At the r2SCAN level, Au2Ag3 (space group R-3m) shows a density of 13.75 g/cm³, a mean distance to the nearest neighbour of 2.890 Å, a lattice constant a of 2.890 Å, a lattice constant c of 35.96 Å and a mean distance from the Au site to its 12 nearest neighbours of 2.909 Å. At the r2SCAN level, SrAl2B2O7 (space group R32) shows a density of 2.726 g/cm³, a mean distance to the nearest neighbour of 1.548 Å, a lattice constant a of 4.910 Å, a lattice constant c of 24.09 Å and a mean distance from the Sr site to its 6 nearest neighbours of 2.556 Å. Experiment gives it a = 4.904, c = 23.935 Å (diffraction). At the r2SCAN level, HfZr2NiRu2 (space group I4mm) shows a density of 10.19 g/cm³, a mean distance to the nearest neighbour of 2.775 Å, a lattice constant a of 4.557 Å, a lattice constant c of 19.52 Å, a mean distance from Ru to its 8 nearest neighbours of 2.802 Å and a mean distance from Ni to its 8 nearest neighbours of 2.797 Å. According to r2SCAN, LiCa4Ga3N6 (space group Im-3m) has a density of 3.418 g/cm³, a mean distance to the nearest neighbour of 2.027 Å, a lattice constant a of 7.648 Å and a mean distance from the Ga site to its 2 nearest neighbours of 1.713 Å. At the r2SCAN level, ordered MoAs0.4P0.6 (space group P-6m2) shows a density of 7.958 g/cm³, a mean distance to the nearest neighbour of 2.473 Å, a lattice constant a of 3.272 Å, a lattice constant c of 16.26 Å and a mean distance from the Mo site to its 6 nearest neighbours of 2.493 Å. At the r2SCAN level, NaLiO (space group F-43m) shows a density of 2.248 g/cm³, a mean distance to the nearest neighbour of 2.225 Å, a lattice constant a of 5.139 Å and a mean distance from the Na site to its 4 nearest neighbours of 2.225 Å. According to r2SCAN, MgZn3SeSTe2 (space group Pm) has a density of 4.743 g/cm³, a mean distance to the nearest neighbour of 2.482 Å, a lattice constant a of 7.207 Å, a lattice constant b of 4.159 Å, a lattice constant c of 7.237 Å and a β of the conventional cell of 108.8 °. According to r2SCAN, Pb3CdSn2S6 (space group Amm2) has a density of 6.373 g/cm³, a mean distance to the nearest neighbour of 2.752 Å, a lattice constant a of 5.871 Å, a lattice constant b of 5.879 Å, a lattice constant c of 17.57 Å and a mean distance from the S site to its 6 nearest neighbours of 2.937 Å. According to r2SCAN, Mg3CdS4 (space group Cmmm) has a density of 3.555 g/cm³, a mean distance to the nearest neighbour of 2.611 Å, a lattice constant a of 7.456 Å, a lattice constant b of 10.54 Å, a lattice constant c of 3.726 Å and a mean distance from the Cd site to its 6 nearest neighbours of 2.685 Å. According to r2SCAN, AlBN2 (space group Pmn2_1) has a density of 3.409 g/cm³, a mean distance to the nearest neighbour of 1.635 Å, a lattice constant a of 2.830 Å, a lattice constant b of 5.017 Å, a lattice constant c of 4.516 Å and a mean distance from the N site to its first shell of neighbours of 1.642 Å. At the r2SCAN level, Ca2BaTe3 (space group P-3m1) shows a density of 4.593 g/cm³, a mean distance to the nearest neighbour of 3.270 Å, a lattice constant a of 4.670 Å, a lattice constant c of 11.49 Å and a mean distance from the Ba site to its 6 nearest neighbours of 3.463 Å. At the r2SCAN level, HfCuGe (space group P4/nmm) shows a density of 10.99 g/cm³, a mean distance to the nearest neighbour of 2.570 Å, a lattice constant a of 3.764 Å, a lattice constant c of 6.709 Å and a mean distance from the Hf site to its 9 nearest neighbours of 2.868 Å.